Simulation summary

| formula | symmetry | case | lab value | theory | result |
|---|---|---|---|---|---|
| tungsten carbide | #186 | +2% biaxial strain in the (0001) plane, other dimensions held | - | DFT-r2SCAN | density of states within about 0.2 eV of the Fermi level 0.418 states/eV per atom; mean in-plane stress, positive in tension 9.269 GPa |
| nickeline (NiAs) | P63/mmc | +1.5% uniaxial strain along [11-20] | unstrained NiAs (P63/mmc): volume = 14.07 Å³/atom (diffraction) | PET-MAD-S 1.6 (machine-learned potential) | volume 14.1 Å³/atom |
| Mg2ZrSiP4 | I-4 | at 10 GPa | - | DFT-PBEsol | density 3.907 g/cm³; mean distance to the nearest neighbour 2.414 Å; mean distance from the Zr site to its 4 nearest neighbours 2.733 Å |
| Co$_2$PI | #187 | at 10 GPa | - | DFT-PBE | lattice constant a 3.307 Å; lattice constant c 6.224 Å; density 7.769 g/cm³; mean distance to the nearest neighbour 2.362 Å; shortest distance from P to its first shell of neighbours 2.242 Å; longest distance from P to its first shell of neighbours 2.242 Å |